Simulation summary

According to r2SCAN, Ca₂ZrCu₄ intermetallic (#166) has a net magnetic moment of 0.00 μB per atom.
According to r2SCAN+rVV10, Ba₂ZnBi₂ intermetallic (#72) has a bulk modulus of 33 GPa.
According to r2SCAN, PbSbF₉ (#15) has a volume of 16.0 Å³ per atom.
At the r2SCAN level, SmZn₃As₃ (samarium zinc arsenide) (#194) shows a formation energy of -0.69 eV per atom.
At the r2SCAN level, CePtSn intermetallic (#62) shows a volume of 23.4 Å³ per atom. Experimentally, CePtSn (Pna21) has a volume of 23.07 Å³/atom (diffraction).
At the HSE06 level, Cs₂RuPbH₆ (cesium ruthenium lead hydride) (#225) shows a calculated least direct gap of 1.61 eV.
According to r2SCAN, LuSF (#129) has a volume of 15.3 Å³ per atom. In experiments on LuSF (R-3m), the volume is 18.72 Å³/atom (diffraction).
At the r2SCAN level, AlAsO4 (Cmcm) shows a formation energy of -2.14 eV per atom. Measurements on AlAsO4 (P3121) find a formation enthalpy of -1431.1 kJ/mol (298.15 K).
At the PBE level, Lu2NCl3 (C2/c) shows a net magnetic moment of 0.00 μB per atom.
According to r2SCAN+U, ordered W₀.₅Mo₀.₅F₃ (#13) has a largest atomic moment of 1.75 μB, a magnetisation of 0.00 T and a lead of parallel spins over the best other order of -12 meV per magnetic atom.
According to HSE06, SnF2 (P41212) has a net magnetic moment of 0.00 μB per atom.
At the r2SCAN+rVV10 level, cesium tetrachloropalladate(II) (#123) shows a density of 3.39 g/cm³ and a cohesive energy of 3.30 eV/atom. Measurements on Cs2PdCl4 (P4/mmm) find a density of 3.39 g/cm³ (tetragonal).
According to r2SCAN, PbOs₂O₆ (lead osmium oxide) (#162) has a largest atomic moment of 1.15 μB, a magnetisation of 0.00 T and a lead of parallel spins over the best other order of -296 meV per magnetic atom.
At the r2SCAN level, Zr₆O (zirconium oxide) (#162) shows a net magnetic moment of 0.00 μB per atom.
According to r2SCAN, ScAg₂Al intermetallic (#225) has a density of 6.77 g/cm³, an energy above competing phases of -11 meV/atom, a cohesive energy of 3.67 eV/atom and a states at Fermi level of 0.37 per eV per atom.
According to HSE06, HfZrI4 (Pm) has a calculated band gap of 0.89 eV.
According to r2SCAN, Ti₃ZnN (titanium zinc nitride) (#221) has a bulk modulus of 174 GPa.
At the PBE level, Zr₆NiSb₂ (zirconium nickel antimonide) (#189) shows a volume of 21.4 Å³ per atom.
At the PBE level, HoPd2Ge2 (I4/mmm) shows a bulk modulus of 113 GPa.
At the r2SCAN level, LiAgO₂ (lithium silver oxide) (#12) shows a density of 5.62 g/cm³ and an energy above competing phases of 43 meV/atom.
At the r2SCAN level, Cs₂V₂O₅ (cesium vanadium oxide) (#12) shows a formation energy of -2.48 eV per atom.
According to r2SCAN, Re₂NiAl₂ intermetallic (#139) has a formation energy of -0.44 eV per atom.
According to r2SCAN, silver aluminium telluride (#33) has a density of 5.26 g/cm³, an energy above competing phases of -33 meV/atom and a cohesive energy of 3.19 eV/atom.
At the PBE level, sodium hydroxide (#148) shows a net magnetic moment of 0.00 μB per atom.
At the PBE+U level, ZnCo₂O₃ (zinc cobalt oxide) (#9) shows a largest atomic moment of 2.43 μB, a magnetisation of 0.00 T and a lead of parallel spins over the best other order of -46 meV per magnetic atom.
At the PBE level, RbAuS (Cmcm) shows a calculated least direct gap of 2.10 eV.
According to PBE, Tl3BO3 (P63/m) has a formation energy of -1.33 eV per atom.
According to DD-r2SCANH with spin-orbit coupling, Cs₂InGaH₄ (cesium indium gallium hydride) (#11) has a calculated band gap of 1.41 eV.
According to r2SCAN, Er₆Sc₂As₇ (erbium scandium arsenide) (#225) (remark: 4f moments left out) has a net magnetic moment of 0.00 μB per atom.
At the HSE06 level, In₄P₂S₃ (#44) shows a calculated least direct gap of 1.73 eV.
At the r2SCAN+rVV10 level, GaNbBr₆ (gallium niobium bromide) (#148) shows a volume of 29.7 Å³ per atom.
According to r2SCAN+rVV10, Ba₂HfZrTe₆ (barium hafnium zirconium telluride) (#26) has a formation energy of -1.46 eV per atom.